Compound; Space group; Case; Method; Result; observed
UP2S6; P4_2/m; at 300 K; r2SCAN+rVV10; "lattice thermal conductivity along the a axis 1.9 W m⁻¹ K⁻¹; LTC along the b-axis 1.9 W m⁻¹ K⁻¹; κL,c 2.8 W m⁻¹ K⁻¹"; -
OsSbS; P21/c; at 600 K; r2SCAN; "κ_lat 13 W m⁻¹ K⁻¹; lattice thermal conductivity without isotope scattering 13 W m⁻¹ K⁻¹; lattice contribution to the thermal conductivity with 100 nm grains 7.8 W m⁻¹ K⁻¹; phononic thermal diffusivity 6.1 mm²/s; CV 2.16 MJ/(m³ K); anharmonic linewidth/frequency (heat-capacity-weighted, %) 0.71"; -
Sr3Al2P4; C2/c; at 300 K; r2SCAN; "lattice thermal conductivity along the a axis 2.7 W m⁻¹ K⁻¹; LTC along the b-axis 2.7 W m⁻¹ K⁻¹; κL,c 2.3 W m⁻¹ K⁻¹"; -
bulk Janus 3R-molybdenum sulfide selenide; -; at 600 K; r2SCAN+rVV10; "lattice thermal conductivity along the a axis 33 W m⁻¹ K⁻¹; LTC along the b-axis 33 W m⁻¹ K⁻¹; κL,c 1.5 W m⁻¹ K⁻¹"; -
AgIn5Te8; P-42m; at 600 K; r2SCAN+rVV10; "κ_lat 0.85 W m⁻¹ K⁻¹; lattice thermal conductivity without isotope scattering 0.85 W m⁻¹ K⁻¹; lattice contribution to the thermal conductivity with 100 nm grains 0.67 W m⁻¹ K⁻¹; phononic thermal diffusivity 0.72 mm²/s; CV 1.18 MJ/(m³ K); anharmonic linewidth/frequency (heat-capacity-weighted, %) 4.4"; -
CuGaGeS4; I-4; at 300 K; r2SCAN; "lattice thermal conductivity along the a axis 10 W m⁻¹ K⁻¹; LTC along the b-axis 10 W m⁻¹ K⁻¹; κL,c 12 W m⁻¹ K⁻¹"; -
Sr6HoSc(BO3)6; R-3; at 300 K; r2SCAN; "κ_lat 1.6 W m⁻¹ K⁻¹; lattice thermal conductivity without isotope scattering 1.6 W m⁻¹ K⁻¹; lattice contribution to the thermal conductivity with 100 nm grains 1.4 W m⁻¹ K⁻¹; phononic thermal diffusivity 0.72 mm²/s; CV 2.26 MJ/(m³ K); anharmonic linewidth/frequency (heat-capacity-weighted, %) 3.2"; -
MgZn2F6; P4_2/mnm; at 300 K; r2SCAN; "κ_lat 7.4 W m⁻¹ K⁻¹; lattice thermal conductivity without isotope scattering 7.5 W m⁻¹ K⁻¹; lattice contribution to the thermal conductivity with 100 nm grains 5.6 W m⁻¹ K⁻¹; phononic thermal diffusivity 2.4 mm²/s; CV 3.10 MJ/(m³ K); anharmonic linewidth/frequency (heat-capacity-weighted, %) 2.6"; -
antifluorite Rb2Se; Fm-3m; at 300 K; r2SCAN+rVV10; "κ_lat 2.5 W m⁻¹ K⁻¹; lattice thermal conductivity without isotope scattering 2.6 W m⁻¹ K⁻¹; lattice contribution to the thermal conductivity with 100 nm grains 1.7 W m⁻¹ K⁻¹; phononic thermal diffusivity 2.6 mm²/s; CV 0.97 MJ/(m³ K); anharmonic linewidth/frequency (heat-capacity-weighted, %) 3.9"; -
indium monoselenide; Pnnm; at 300 K; r2SCAN+rVV10; "κ_lat 3.9 W m⁻¹ K⁻¹; lattice thermal conductivity without isotope scattering 4.0 W m⁻¹ K⁻¹; lattice contribution to the thermal conductivity with 100 nm grains 2.4 W m⁻¹ K⁻¹; phononic thermal diffusivity 2.6 mm²/s; CV 1.52 MJ/(m³ K); anharmonic linewidth/frequency (heat-capacity-weighted, %) 1.5"; InSe (R3m): thermal conductivity = 8.5 W/(m K) (in the basal plane, 295 K, beam-offset time-domain thermoreflectance)
bismuth selenobromide; Pnma; at 300 K; r2SCAN+rVV10; "lattice thermal conductivity along the a axis 0.48 W m⁻¹ K⁻¹; LTC along the b-axis 2.0 W m⁻¹ K⁻¹; κL,c 0.62 W m⁻¹ K⁻¹"; -
LaCuTeS; P2_1/c; at 300 K; r2SCAN; "lattice thermal conductivity along the a axis 1.5 W m⁻¹ K⁻¹; LTC along the b-axis 2.2 W m⁻¹ K⁻¹; κL,c 1.6 W m⁻¹ K⁻¹"; -